Computed values

crystal & symmetry & case & functional & remark & result & experiment \\
\hline
AgAlSiTeSe3 & P1 & - & r2SCAN & - & bulk modulus B_0 36 GPa & - \\
Sc6As3SeS2 & C2/m & neutral Sc-on-As antisite (site 2 of 2), supercell of 36 atoms & r2SCAN+SOC & - & mean density of states in a window of roughly ±0.4 eV centred on E_F 0.500 states/eV per atom & - \\
Pt-Cu compound Pt7Cu5 & C2 & Pt-site Ga (site 3 of 5), 1 out of 21 & r2SCAN & - & a 8.917 Å; unit-cell parameter b 8.142 Å; unit-cell edge length c 4.650 Å; average bond length at the dopant site (12 nearest neighbors) 2.711 Å; ΔV/V (per-atom volumes) -0.227 % & - \\
InGa3AlP5 (indium gallium aluminum phosphide) & Cm & (010) facet, 7.8 Å slab & PBEsol & - & computed min. direct gap 1.218 eV & - \\
Li2PdI6 (lithium palladium iodide) & P-31m & - & r2SCAN+D3(BJ) & - & harmonic average of the effective mass of holes over crystal directions 0.639 m₀ & - \\
Sc4BiTe2Se & P2/m & Se-site S, 1 out of 4 & HSE06 & - & substitution energy E_sub -0.74 eV & - \\
1T-PtSe2 & P-3m1 & Pt-site Ir, 1 out of 18 & TASK & - & mean density of states in a window of roughly ±0.4 eV centred on E_F 0.117 states/eV per atom & - \\
Ti-Al compound TiAl5 & Cmmm & - & PBEsol & - & mean density of states in a window of roughly ±0.2 eV centred on E_F 0.640 states/eV per atom & - \\
ordered Cd0.8Zn0.2S (100) surface & Imm2 & 8.1 Å slab & BEEF-vdW & - & electron affinity χ 4.45 eV & - \\
ErRu2Si2 & I4/mmm & (100) surface, 4.1 Å film & CHGNet 0.3.0 (machine-learned potential) & - & surface energy 1.13 J/m² & - \\
Ba-Pt-Zn compound BaPtZn & P63/mmc & (11-20) facet, 4.4 Å slab & r2SCAN+SOC & doubtful & vacuum work function 2.52 eV & - \\
ScNbO4 (scandium niobium oxide) & Pnc2 & Nb-site Mo, 1 out of 4 & N12-SX & - & computed widest band gap in the vicinity of the Fermi level 2.219 eV; computed energy gap between occupied and unoccupied states 1.966 eV; total spin moment per cell 1 Bohr magnetons; max. atomic spin moment m_s 0.812 Bohr magnetons & undoped ScNbO4 (monoclinic wolframite-type, P2/c): band gap 4.8 eV (powder, UV-vis diffuse reflectance) \\
Cu2SiSe3 (010) surface & Cc & 17.4 Å slab & r2SCAN & - & mean distance to the closest neighbouring atom 2.308 Å; geometric slab thickness excluding atomic radii 16.25 Å; minimum distance between any two atoms 2.247 Å & - \\
Cu-Zn-In compound Cu6Zn6In & C2/m & neutral vacant Cu site (site 2 of 2), supercell of 26 atoms & HSE06 & - & mean density of states in a window of roughly ±0.4 eV centred on E_F 0.211 states/eV per atom & - \\
GaAl3P2Sb2 & Amm2 & Ga-site In, 1 out of 4 & r2SCAN & - & substitution energy E_sub 0.14 eV & - \\
HgIn2PbI3Cl & Cm & - & r2SCAN & - & harmonic average of the effective mass of holes over crystal directions 0.563 m₀; formation energy referenced to the C2/m phases of HgIn2PbCl4 and HgIn2PbI4 -0.479 meV/atom & - \\
Ge2C & P21 & neutral vacant C site (site 2 of 2), supercell of 24 atoms, under germanium-rich conditions & PBEsol & - & formation energy E_f 1.77 eV & - \\
Mo-Co-Ni compound MoCoNi2 & I4/mmm & (100) facet, 8.7 Å slab & PBEsol & - & mean density of states in a window of roughly ±0.2 eV centred on E_F 1.168 states/eV per atom & - \\
ordered Cs0.2Rb0.8I & Immm & I-site Se (site 1 of 3), 1 out of 15 & r2SCAN & doubtful: two programs disagree under PBEsol & max. atomic spin moment m_s 0.852 Bohr magnetons & - \\
V-Pd compound V5Pd7 & C2/m & (100) facet, 12.2 Å slab & HSE06 & doubtful: it includes the strain energy of another functional's geometry & surface energy 2.09 J/m² & - \\
Ti4InSbN2 & P-6m2 & - & HSE06 & - & mean density of states in a window of roughly ±0.2 eV centred on E_F 0.475 states/eV per atom & - \\
Ga7AlAs7Sb & R3m & neutral Al-on-As antisite (site 3 of 7), supercell of 48 atoms & r2SCAN & - & average outward relaxation of the first-neighbor shell around the defect 0.066 Å; maximum host-atom displacement 0.095 Å & - \\
Sr-La compound SrLa2 & P-3m1 & - & TM & doubtful: it includes the strain energy of another functional's geometry & heat of formation 0.10 eV atom⁻¹ & - \\
Ta3Si5Ge & C2 & - & PET-OMat-S (machine-learned potential) & - & polycrystalline transverse sound velocity 3.648 km/s; Debye temperature from elastic wave velocities 487.0 K & - \\